- NaLa2Ga3GeAs4O2 [P3m1]: HSE06 E_form -1.32 eV atom⁻¹
- TlNdTe2 [R-3m]: HSE06 (remark: 4f levels left out) calculated energy gap 0.93 eV
- Hf3SiO8 [P-43m]: an optimally tuned hybrid with spin-orbit coupling calculated energy gap 6.75 eV
- Pt5Hf4SnS20 [C2/m]: G0W0 with spin-orbit coupling calculated energy gap 1.89 eV
- Y4ZrRuRhN [Cc]: r2SCAN modulus of rigidity (G) 35 GPa, elastic modulus 94 GPa
- BeGaBO4 [I2_12_12_1], (101) surface: r2SCAN E_surf 0.67 J/m^2
- Mo4ReN3 [P3m1]: r2SCAN E_form -0.38 eV atom⁻¹
- CeOBr2 [P63/mmc]: derived from AMSET without the carriers' screening of phonons (r2SCAN's bands fitted to HSE06's, with spin-orbit coupling), and from the phonons' Boltzmann equation (r2SCAN+rVV10) dimensionless figure of merit at 600 K, optimized over hole concentration, with the phonon thermal conductivity scaled from 300 K 0.14
- Lu2Sc4SiS5 [Cmcm]: r2SCAN, for the best-conducting or the mean polarisation (remark: above a zero of ε1 at 1.83 eV that is too damped to count) lowest plasmon excitation energy (polarization-averaged or polarized along the best-conducting direction) 18.81 eV
- Ba2HfTiO6 [Fm-3m]: HSE06 calculated energy gap 3.99 eV; vs lab value: BaHf0.5Ti0.5O3 (alloy, amorphous): optical gap 4.6 eV (film, spectroscopic ellipsometry)
- Ga2Te5 [P4/mcc]: r2SCAN+rVV10 net magnetic moment μ 0.00 μB per atom
- ordered Ga1.5Al0.5O3 [R3], start: r²SCAN: GW (G0W0@r2SCAN) calculated energy gap 6.01 eV; vs lab value: Ga1.5Al0.5O3 (alloy, monoclinic beta, C2/m): band gap 5.15 eV (film, XPS energy loss onset)
- LiBe2BO4 [I-42m], temperature: 300: Boltzmann equation in the hybrid HSE06 average lattice thermal conductivity at 300 K from the Boltzmann transport equation (HSE06) 88.69 W m⁻¹ K⁻¹, lowest directional lattice thermal conductivity at 300 K from the Boltzmann transport equation with HSE06 87.00 W m⁻¹ K⁻¹, κ_L anisotropy (max/min) at 300 K from the HSE06 phonon BTE 1.06, mean ratio of phonon linewidth to phonon frequency at 300 K from the Boltzmann equation with HSE06 force constants 0.30 %, relative coherence contribution to the lattice thermal conductivity at 300 K (BTE, HSE06) 0.34 %
- LiCu2Mn6Te9 [Imm2]: r2SCAN net magnetic moment μ 1.50 μB per atom
- KAsP2O7 [P2_1/c]: r2SCAN modulus of rigidity (G) 15 GPa, elastic modulus 36 GPa
- zinc-blende InAs: rev-vdW-DF2 net magnetic moment μ 0.00 μB per atom